Simulation summary

Task: estimate the PBEsol result for the (001) surface of Cs2PuO2Cl4 (C2/m) (5.9 Å slab) (remark: doubtful: the run may have ended in a false, metastable or unconverged electronic or spin state).
Answer: ionization energy 5.51 eV

Q: What does HSE06 give for a neutral F-site vacancy in a sheet of ZrP2O6F2 (simulation box of 33 atoms)?
A: The computed widest gap near the Fermi level is 3.321 eV, the computed gap between filled and empty levels is 3.321 eV, the net spin moment of the cell is 1 μB and the largest spin moment on one atom is 0.148 μB.

Q: What does r2SCAN give for the (100) surface of YScAg4 (Cmmm) (10.2 Å film)?
A: The surface energy is 1.08 J/m2.

Q: What does r2SCAN give for a neutral Fe-site vacancy in CaFe2Ni3 (P6/mmm) (simulation box of 36 atoms)?
A: The mean outward shift of the defect site's first shell of neighbours is -0.017 Å and the largest shift of a host atom is 0.224 Å.

Q: What does HSE06 give for scheelite-type CaMoO4?
A: The computed band gap is 5.05 eV.
In experiments on CaMoO4 (I41/a), the band gap is 4.76 eV (single crystal, optical absorption edge).

Q: What does SG4 give for a neutral Sn-on-Zr antisite in HfZrSnN (P-6m2) (32-atom cell, from the pure elements) (remark: doubtful: it includes the strain energy of another functional's geometry)?
A: The formation energy is 3.76 eV.

Q: What does PBEsol give for TaIr3 (R-3m)?
A: The formation energy is -0.68 eV/atom.

Task: estimate the r2SCAN result for MnCr2TeO8 (Cmmm) (remark: not the ground state).
Answer: volume 10.1 Å³/atom

Q: What does PBEsol give for Mn3Ga4 (R-3m)?
A: The density of states within about 0.4 eV of the Fermi level is 0.600 states/eV per atom, the spin polarisation near the Fermi level is -43.79 % and the largest spin moment on one atom is 2.501 μB.

Q: What does BEEF-vdW give for Ag2Te3S (Cc) (remark: doubtful: it includes the strain energy of another functional's geometry)?
A: The formation energy is 0.07 eV/atom.

Q: What does r2SCAN give for a neutral Sr-site vacancy in SrCa2Pt (Pnma) (simulation box of 32 atoms)?
A: The largest shift of a host atom is 0.371 Å.

Task: estimate the PBEsol result for the (001) surface of lacunar spinel V4GaSe8 (F-43m) (10.0 Å slab).
Answer: work function 5.06 eV

Task: estimate the HSE06 result for a B-on-C substitution (next to 4 W) in W2TiSiC4 (P3m1) (site fraction 1/16) (remark: doubtful: the average over energy may be far from the value at the Fermi level itself, and can even change the other way).
Answer: density of states within about 0.4 eV of the Fermi level 0.287 states/eV per atom

Q: What does optPBE-vdW give for Ta3Nb2CrC6 (P3m1)?
A: The density of states within about 0.4 eV of the Fermi level is 0.399 states/eV per atom, the spin polarisation near the Fermi level is 12.03 % and the largest spin moment on one atom is 1.984 μB.

Task: estimate the r2SCAN+SOC result for a neutral Si-site vacancy (site 2 of 6) in SnSi6 (C2/m) (Si-rich limit, 42-atom supercell) (remark: doubtful: it includes the strain energy of another functional's geometry).
Answer: formation energy 3.65 eV

Task: estimate the BLYP result for a neutral Al interstitial in Ga2Al3 (R-3m) (65-atom cell, Al-rich) (remark: doubtful: it includes the strain energy of another functional's geometry).
Answer: formation energy 2.18 eV